DFT results

Formula & Space group & Case & Method & Volume [Å³/atom] & lab value \\
\hline
Sc$_2$S$_2$Se & R$\bar{3}$m, rhombohedral & - & HSE06+D3 & 23 & - \\
BaCa$_3$Se$_4$ & P4/mmm, tetragonal & at p = 6 GPa & SG4 & 25 & - \\
VCr$_2$SiC$_4$ & P3m1, trigonal & - & DFT-HSE06 & 10 & - \\
ZnCN$_2$ & I$\bar{4}$2d, tetragonal & at p = 4 GPa & r2SCAN+D4 & 12 & ZnCN2 (I-42d) at ambient pressure: volume 13.16 Å³/atom (293 K, diffraction) \\
wulfenite (PbMoO$_4$) & I4$_1$/a, tetragonal & at p = 12 GPa & PET-OMAD-S (machine-learned potential) & 13 & PbMoO4 (I41/a) at ambient pressure: volume 14.88 Å³/atom (diffraction) \\
BaAgC$_2$ & P4/mmm, tetragonal & - & SevenNet-l3i5 (machine-learned potential) & 19 & - \\
TiNb$_3$C$_3$ & R3m, rhombohedral & - & MACE-MPA-0 (machine-learned potential) & 12 & - \\
HfTe & P-6m2 & at 4 GPa & DFT-r2SCAN & 23 & - \\
LaY$_2$NC$_2$ & P$\bar{3}$m1, trigonal & (0001)-plane biaxial strain: -1% & PET-OMAD-S (machine-learned potential) & 16 & - \\
In$_4$NSbPAs & Cm, monoclinic & -0.75% [010] uniaxial strain & HISS+SOC & 25 & - \\
Mg$_2$NbPd$_3$ & P4/mmm, tetragonal & - & AM05 & 16 & - \\
ZrNbRuN$_3$ & P6$_3$22, hexagonal & - & DFT (LDA) & 11 & - \\
AgBiW$_2$O$_8$ & P$\bar{1}$, triclinic & - & HSEsol & 13 & - \\
chalcopyrite-type CuPN$_2$ & - & +1.5% [110] uniaxial strain & DFT-PBEsol & 10 & - \\
Ba$_2$MgS$_3$ & Immm, orthorhombic & - & DFT-PBEsol & 27 & - \\
Ca$_2$AuCu & Amm2, orthorhombic & - & DFT-r2SCAN & 24 & - \\
La$_2$GaSn$_2$Ge & P$\bar{6}$m2, hexagonal & - & PET-OMat-S (machine-learned potential) & 27 & - \\
Al$_2$SnSe & I$\bar{4}$2d, tetragonal & - & DFT (LDA) & 26 & - \\
Pd2Cu2Sn & I4mm & - & MACE-MPA-0 (machine-learned potential) & 15 & - \\
CuGaAl & F-43m & - & DFT-r2SCAN & 16 & - \\
B2 RuAl & Pm$\bar{3}$m, cubic & - & vdW-DF-cx & 13 & volume 13.39 Å³/atom (diffraction) \\
RbScGeBr$_5$Cl & P1, triclinic & - & DFT-r2SCAN & 36 & - \\
SnSi6C & P-42m & +2.4% biaxial strain in the (001) plane & GFN1-xTB (tight binding) & 20 & - \\
Mo$_2$Ir & I4/mmm, tetragonal & - & r2SCAN+SOC & 15 & - \\